DFT results

[DFT-r2SCAN] Ti3Pt5 (space group Ibam, No. 72): formation energy = -1.02 eV/atom
[our DFT code (PBE-D3)] tetrakis(dimethylamino)titanium (TDMAT) at a process temperature of 180 °C: reaction energy on oxide = -0.97 eV, log10 of the selectivity for oxide = 3.73, log10 of the slower surface's coated share = -2.20
[HSE (33% exact exchange) with PBEsol spin-orbit shift] crystal of CuI grown at anion share 0.9 and a temperature of 350 °C, with zinc doping of 10^15.1 per cm³: acceptor level = 0.150 eV
[our DFT code and PySCF (periodic CASCI)] Mn⁴⁺-doped Rb2SiF6 at 4 GPa: ²E level = 1.804 eV, Stokes shift of ⁴T2 = 0.411 eV, emission energy = 1.804 eV
[DD-r²SCANH with spin-orbit coupling] SrCaHg2O4 (space group R-3m, No. 166): calculated band gap = 4.97 eV
[DFT-r2SCAN] Th3CuAl5 (space group P-62m, No. 189): net magnetic moment = 0.00 μB/atom
[DFT-r2SCAN] L10 CuAu, without spin polarization: density = 14.89 g/cm³, cohesive energy = 3.71 eV/atom, states at Fermi level = 0.28 per eV per atom; vs experimental value: CuAu (tetra-auricupride, P4/mmm): density 15.03 g/cm³
[DFT-r2SCAN] La6Ni4RuAl3Sn (space group P-6m2, No. 187): net magnetic moment = 0.00 μB/atom
[VASP (LDA)] 48 nm Si layer doped with 7×10²⁰ cm⁻³ P on a substrate doped with 1×10¹⁷ cm⁻³ In after annealing at 1250 °C for 0.001 s: drive-in = 6.71 nm, sheet resistance = 96.8 Ω/sq, slope at the junction = 0.637 nm/decade, active dopant at the surface = 43.1 10¹⁹ cm⁻³
[DFT-PBE] LaNb4(001) slab (space group P4/nmm, No. 129): work function = 2.66 eV
[RPBE harmonic vibrations] Pt3Ag/Re(0001) at −1.5% strain, 120 °C: M-CO stretch of atop CO = 436 cm⁻¹, C-O stretch of atop CO = 2037 cm⁻¹
[r²SCAN+rVV10] Cu2GaAlSe4 (space group I-4, No. 82): formation energy = -0.65 eV/atom
[DFT-r2SCAN] KLaZrO4 (space group P-421m, No. 113): formation energy = -3.32 eV/atom
[DFT-PBE] ThOsSi (space group P4/nmm, No. 129): volume = 20.8 Å³/atom
[DFT-r2SCAN] K2SbF5 (space group Cmcm, No. 63): volume = 16.9 Å³/atom; vs experimental value: volume 17.31 Å³/atom (diffraction)
[DFT-r2SCAN] RhTe4 (space group P21/c, No. 14): formation energy = -0.24 eV/atom
[DFT-r2SCAN] Cs2Nb2B2O9 (space group Cm): density = 4.23 g/cm³, energy above competing phases = 26 meV/atom, cohesive energy = 6.17 eV/atom
[two-component LDA] L12 ZrAl3 (space group Pm-3m, No. 221): positron lifetime in the perfect crystal = 151 ps
[r²SCAN+rVV10] LiNiP (space group P4/nmm, No. 129): net magnetic moment = 0.00 μB/atom
[DFT-r2SCAN] Pd2In3Sn (space group C2221, No. 20): net magnetic moment = 0.00 μB/atom
[DFT-r2SCAN] Pt2AuGa (space group P4/mmm, No. 123): calculated band gap = 0.00 eV
[HSE06+D3] ThBeAsN (space group P4/nmm, No. 129): formation energy = -1.25 eV/atom
[DFT-r2SCAN] LiLaSb (space group F-43m, No. 216): density = 5.72 g/cm³, cohesive energy = 3.56 eV/atom, states at Fermi level = 0.483 per eV per atom
[DFT-r2SCAN] Cd4B6O12Te (space group I-43m, No. 217): net magnetic moment = 0.00 μB/atom
[HSE06, with the vacuum from r²SCAN+rVV10] ordered AlTe0.5Se0.5(001) slab (space group P21/m, No. 11): ionisation energy by HSE06 = 5.43 eV, electron affinity by HSE06 = 3.53 eV
[DFT-r2SCAN] SrLu11Ir12 (space group Cmmm, No. 65): formation energy = -0.91 eV/atom
[DFT-HSE06] CaSiN2 (space group Pbca): calculated band gap = 4.87 eV; vs experimental value: optical gap 4.16 eV (orthorhombic, powder, diffuse reflection spectrum)
[DFT-r2SCAN] LuPt(010) slab (space group Cmcm, No. 63) (remark: on (010), nearest to Pt): energy of CH4's fragments side by side in r2SCAN = -0.11 eV
[DFT-r2SCAN] ZrAu2Zn(100) slab (space group Fm-3m, No. 225): surface energy = 1.69 J/m2
[DFT-r2SCAN] Ca2Cu (space group I4/mmm): formation energy = -0.01 eV/atom
[DFT-r2SCAN] RbHS (space group Pnma): formation energy = -0.90 eV/atom; vs experimental value: RbHS (R-3m): formation enthalpy -62.4 kcal/mol, or -0.902 eV/atom (298 K)
[r²SCAN+rVV10] TiTaS4 (space group Cm, No. 8) (remark: the magnetic order is undecided): net magnetic moment = 0.17 μB/atom